K2NaS3 (space group Amm2) / r²SCAN+rVV10 / calculated band gap: 1.61 eV
Br3PS (space group Pnma) / r²SCAN+D4 / calculated band gap: 2.49 eV
Cs2I6InSc (space group Fm-3m) / r²SCAN+rVV10 / calculated band gap: 1.87 eV
BiCuS2 (space group Pnma) / HSEsol / calculated band gap: 1.43 eV [measured: band gap 1.65 eV]
KNaP2Zn2 (space group P-3m1) / HSE / calculated band gap: 1.79 eV
potassium hexafluorogermanate (K2GeF6) (space group Fm-3m) / HSE / calculated band gap: 8.84 eV
Cl6O2PSb (space group C2/m) / HSE / calculated band gap: 3.73 eV
Na3RuO4 (space group P2/c) / GGA-PBE / calculated band gap: 0.88 eV
Na6PdI8 (space group I4/mmm), no spin / r²SCAN+rVV10 / calculated band gap: 1.22 eV
BCFeTi (space group Cmcm) / HSE / calculated band gap: 0.00 eV
IrOsTa (space group P63/mmc) / r²SCAN / calculated band gap: 0.00 eV
CuLuRuSc (space group P4/nmm) / r²SCAN / calculated band gap: 0.00 eV
MgB2C2 (space group P-3m1) / r²SCANh / calculated band gap: 3.04 eV
BrIrTe (space group P3m1) / r²SCAN / calculated band gap: 1.58 eV
Li2MgTiO4 (space group Pna21) / r²SCAN / calculated band gap: 5.51 eV
BiCa3I3O3 (space group P21/m) / HSE / calculated band gap: 4.69 eV
Tl4OBr2 (space group I4/mmm) / HSE / calculated band gap: 0.89 eV
Rb4I3Br (space group R-3m) / HSE / calculated band gap: 4.89 eV
AsClEu2Pt (space group R3m) / r²SCAN / calculated band gap: 0.00 eV
DyO2Rb (space group R-3m) / HSE (remark: 4f levels left out) / calculated band gap: 5.07 eV
GeHLaZn (space group P4/nmm) / GGA-PBE / calculated band gap: 0.00 eV
LuHfReNi (space group F-43m) / r²SCAN / calculated band gap: 0.00 eV
CsAu3O2 (space group P-3m1) / HSE / calculated band gap: 3.00 eV
chalcopyrite BCuS2 / HSE / calculated band gap: 2.74 eV [measured: optical gap 3.61 eV (at an unstated temperature, by diffuse reflectance, on a powder)]